Simulation summary

Cd$_{3}$SrO$_{4}$ (space group Pm-3m) by GGA-PBEsol -> formation energy -1.49 eV per atom
rutile iridium oxide by DFT-LDA -> volume 10.4 Å³ per atom; vs measured: volume 10.68 Å³/atom (diffraction)
B2 nickel monoaluminide (space group Pm-3m) by LAK -> volume 12.0 Å³ per atom; vs measured: volume 11.96 Å³/atom (diffraction)
vacancy-ordered double perovskite Cs2PtCl6 (space group Fm-3m) by PET-MAD-S 1.6 (machine-learned potential) -> volume 30.7 Å³ per atom; vs measured: volume 29.35 Å³/atom (diffraction)
ordered Cs$_{0.5}$K$_{0.5}$Br (space group P4/mmm) by GGA-PBEsol -> volume 42.0 Å³ per atom
NaCl-type tin arsenide by GGA-PBEsol (remark: doubtful) -> density of states within about 0.4 eV of the Fermi level 0.353 states/eV per atom, shear modulus (Hill average) 37.81 GPa, Young's modulus (Hill average) 96.91 GPa, Poisson's ratio (Hill average) 0.282, longitudinal speed of sound in a polycrystal 4.254 km/s, transverse speed of sound in a polycrystal 2.345 km/s
kotulskite (palladium monotelluride) (space group P6$_{3}$/mmc), (0001) plane strained biaxially by +1.5%, remaining dimensions unchanged by GGA-PBEsol -> phonon-limited resistivity at 300 K 23.1 μΩ cm; vs measured: unstrained PdTe (NiAs-type hexagonal, P63/mmc): resistivity 61.7 μΩ cm (single crystal, 300 K, four-probe resistivity)
GaBNP (space group P3m1), +3% (0001) biaxial strain by HSE06@PBE -> calculated band gap 1.14 eV
hexagonal close-packed lanthanum by r²SCAN -> Drude plasma energy (mean over directions) 4.899 eV, Drude plasma energy (in the basal plane) 4.591 eV, Drude plasma energy (along c) 5.462 eV, resistivity times mean free path, ρλ (mean over directions) 9.465 10⁻¹⁶ Ω m², resistivity times mean free path, ρλ (in the basal plane) 11.46 10⁻¹⁶ Ω m², resistivity times mean free path, ρλ (along c) 7.022 10⁻¹⁶ Ω m²
BaGa2H2 (space group P-3m1) by GGA-PBE -> formation energy -0.42 eV per atom
B1 silver bromide by GGA-PBE -> calculated band gap 0.68 eV; vs measured: band gap 2.68 eV (indirect)
ringwoodite (magnesium orthosilicate), +1.6% (001) biaxial strain by rigid-ion Morse (force field) -> energy relative to the unstrained cell 4.638 meV/atom, mean in-plane stress, positive in tension 4.639 GPa